* AlLuSi (Cmcm): DFT (r2SCAN) theoretical band gap 0.0 eV
* CrAgSrTe₃ (P2₁/m): DFT (LDA) theoretical band gap 0.0 eV
* (001)-oriented CuZrGe surface (P4/nmm), t_film = 6.7 Å: hybrid DFT (HSE06) theoretical band gap 0.0 eV
* MoSnZrSe₆ (P-31c): SG4 theoretical band gap 0.0 eV
* AlSr, (11-20)-cut slab, roughly 9 angstroms thick: BEEF-vdW theoretical band gap 0.0 eV
* (110)-oriented RuTaLiSi surface (F-43m), t_film = 10.6 Å: vdW-DF-cx theoretical band gap 0.0 eV
* AlZnCa, (100)-cut slab, thickness ≈ 9 Å, indices referred to the ordered cell, Ga substituted for the outermost Al: hybrid DFT (HSE06) theoretical band gap 0.0 eV
* 3R-tungsten(IV) sulfide, isolated sheet, 3-layer stack: HSEsol theoretical band gap 1.7 eV; vs measured: WS2 (R3m): optical gap 2.12 eV (nanostructure, 1 layer, 12 K, reflection contrast)
* (110)-oriented ScYN₂ surface (I4₁/amd), t_film = 6.6 Å: hybrid DFT (HSE06) theoretical band gap 2.0 eV
* HfNb2C3 (P-3m1), (10-10) surface, 5.5 Å film: DFT (LDA) theoretical band gap 0.0 eV
* ReMo₂TaSe₈ (Pmm2): r2SCAN+D3(BJ) theoretical band gap 0.0 eV
* Ti4GeC2Bi (P-6m2), (11-20) surface, 6.3 Å film: hybrid DFT (HSE06) theoretical band gap 0.0 eV
* Hf₃Mg₅ (P4/mmm): DFT (PBEsol) theoretical band gap 0.0 eV
* (100)-oriented Al₂ScSi surface (I-4m2), t_film = 7.7 Å: HISS theoretical band gap 0.0 eV
* Bi₂SrO₆ (P-31m): HSE06@PBE theoretical band gap 2.8 eV; vs measured: band gap 1.93 eV (PbSb2O6 type)
* NiCuTe (F-43m): DFT (r2SCAN) theoretical band gap 0.0 eV